Calculated properties

Q: What does BEEF-vdW, with its ensemble's spread give for In₃Pd₂ in P3̄m1?
A: The energy of formation is -0.43 eV/atom.
Experimentally, it has a formation enthalpy of -276.1 kJ/mol (powder, 320 K, tin solution calorimetry).

Task: estimate the B3LYP result for Pb2O3 in P21/c (on the r2SCAN structure).
Answer: calculated least direct gap 2.56 eV

Q: What does HSE06+D3 give for SrSeO₄ in P2₁/c?
A: The lattice constant a is 6.828 Å, the lattice constant b is 7.295 Å, the lattice constant c is 8.593 Å and the cell angle β is 127.10 degrees.
As measured, it has b = 7.34 Å (single crystal, single-crystal X-ray diffraction, on the paper's own axes).

Q: What does r2SCANh give for NdN in Fm3̄m?
A: The energy of formation is -1.61 eV/atom.
As measured, it has a formation enthalpy of -73 kcal/mol (NaCl type).

Task: estimate the PBE+D3 result for SbAs in R3m.
Answer: energy of formation -0.02 eV/atom

Task: estimate the HSE06, corrected for spin-orbit coupling result for Tl3AsS4 in Pnma.
Answer: energy of formation -0.29 eV/atom

Q: What does vdW-DF2 give for beta-SrCN₂?
A: The volume is 17.9 Å³/atom.
In the lab, it shows a volume of 17.12 Å³/atom (293 K, diffraction).

Q: What does MS2 give for pyrite FeS₂ in Pa3̄?
A: The longitudinal speed of sound is 8.13 km/s, the transverse speed of sound is 5.32 km/s and the Debye temperature is 728 K.
As measured, it has a longitudinal speed of sound of 8000 m/s (pyrite, average velocity for the mineral), a transverse speed of sound of 5.006 km/s (295 K, Voigt-Reuss-Hill average of measured elastic constants) and a Debye temperature of 630 K (representative value).

Q: What does DFT (r2SCAN) give for mixed-valence perovskite AuCsCl₃?
A: The volume is 30.5 Å³/atom.
In the lab, it shows a volume of 30.49 Å³/atom (diffraction).

Task: estimate the PBE0 result for rutile IrO₂.
Answer: energy of formation -0.77 eV/atom
Experiment gives it a formation enthalpy of -0.83 eV/atom (298 K).

Q: What does DFT (r2SCAN) give for CsCl-type GaNi?
A: The volume is 12.0 Å³/atom.
Experiment gives GaNi (Pm-3m) a volume of 12.02 Å³/atom (diffraction).

Q: What does DFT-PBE give for CoNb2O6 in Pbcn?
A: The electronic permittivity is 7.74.

Q: What does PBE+D3 give for Fe₂SrAs₂ in I4/mmm (remark: the same as without the splitting, since it is a metal in PBE+D3)?
A: The highest phonon at Γ with LO-TO splitting is 299 cm⁻¹.

Q: What does hybrid DFT (HSE06) give for BaV₂O₈Se in Pnma?
A: The calculated band gap is 3.30 eV.
In experiments on it, the band gap is 2.13 eV (powder, UV-vis diffuse reflectance).

Task: estimate the SCAN result for MoF₅ in C2/m.
Answer: spin moment of Mo 0.47 μB

Q: What does r2SCAN+D4 give for fluorite-type LuH₂?
A: The longitudinal speed of sound is 4.47 km/s, the transverse speed of sound is 2.70 km/s and the Debye temperature is 406 K.
Experiment gives it a Debye temperature of 361 K.